DFT results

TiMo₃N₄ (space group P6̄m2); PBE; electronic DOS in a window of about ±0.2 eV centered on the Fermi energy: 0.458 states/eV per atom
manganese disulfide (space group Pa3̄), treated as non-magnetic; LDA (remark: doubtful: it includes the strain energy of another functional's geometry); ΔE vs. FM start: 144.5 meV per Mn atom
Ge2BiSb3Te8 (space group Pm), -1.6% biaxial strain in the (001) plane; rev-vdW-DF2; calculated minimum direct band gap: 0.213 eV
ordered Hf₀.₇₅Zr₀.₂₅O₂ (space group P1), +1% isotropic strain within the (001) plane; PBE0@PBE; calculated minimum direct band gap: 7.071 eV
In₆WO₁₂ (space group R3̄), uniaxially strained by +1% along [112̄0]; r²SCAN; lattice parameter c: 8.950 Å; mass density: 7.481 g/cm^3; mean nearest-neighbour (NN) spacing: 2.027 Å; shortest In–X distance (X in the first shell): 2.077 Å; longest center-to-vertex distance in the In coordination polyhedron: 2.313 Å; mean transverse strain ε_trans: -0.332 %; vs measured: unstrained In6WO12 (R-3): a = 9.472, c = 8.939 Å (diffraction)
Mg₂La (space group Immm); r²SCAN; mean atomic volume: 27.8 Å^3/atom; vs measured: Mg2La (Fd-3m): volume 28.14 Å³/atom (diffraction)
GaAlN2 (space group R3m); PBE (remark: without LO-TO splitting); highest Γ-point phonon frequency: 692 cm^-1
CuAl₃ (space group R3̄m), +1.5% isotropic strain within the (112̄0) plane; r²SCAN; electronic DOS in a window of about ±0.2 eV centered on the Fermi energy: 0.342 states/eV per atom; mean Fermi speed: 10.58 10⁵ m/s
indium nitride, +1.2% isotropic strain within the (0001) plane; SCAN; mean atomic volume: 15.7 Å^3/atom; vs measured: unstrained InN (P63mc): volume 15.39 Å³/atom (diffraction)
ZrVSe4 (space group Pc), +0.8% biaxial strain in the (001) plane; SevenNet-l3i5 (machine-learned potential) (remark: doubtful: it relaxed to a cell whose proportions differ from the given one's by over 8%); strain energy: 0.742 meV atom⁻¹; average in-plane stress (tensile positive): 0.686 GPa
ordered Ba₀.₅Sr₀.₅ZrO₃ (space group Pmm2); MACE-MPA-0 (machine-learned potential); mean atomic volume: 15.1 Å^3/atom
Ni₃Cu₃Sn₂ (space group Pmm2); PBE; electronic DOS in a window of about ±0.2 eV centered on the Fermi energy: 0.518 states/eV per atom